First-principles data

At the PET-OMAD-S+D3(BJ) (machine-learned potential) level, Hf₂GeN₄ (space group I4̄2d) (-2.4% uniaxial deformation along [001]) shows a strain energy per atom of 6.286 meV/atom and an axial stress under uniaxial loading (tensile positive) of -6.996 GPa. At the Tersoff (force field) level, 10H-SiC (space group P3m1) (at 12 GPa) shows a volume per atom of 9.9 A^3/atom. Experimentally, SiC (P3m1) at ambient pressure has a volume of 10.34 Å³/atom (diffraction). According to DFT-PBEsol, Fr₂AgGaF₆ (space group Fm3̄m) has a volume per atom of 17.4 A^3/atom. According to r²SCAN0+SOC, CsRbLi₄Cl₆ (space group C2/m) has a volume per atom of 23.6 A^3/atom. At the PET-OMAD-S (machine-learned potential) level, AgAl7 (space group Pmmm) shows a K0 of 85 GPa. According to DFT-PBEsol, Ca₂AlAsO₆ (space group Fm3̄m) has a heat of formation of -2.54 eV atom⁻¹. At the vdW-DF3-opt2 level, RbKI2O6 (space group Pm) shows a harmonic mean of the directional hole effective masses of 0.499 m0. According to SevenNet-l3i5 (machine-learned potential), SrLa2ZrO6 (space group R-3) (remark: without LO-TO splitting) has an ω_max(Γ) of 619 cm⁻¹.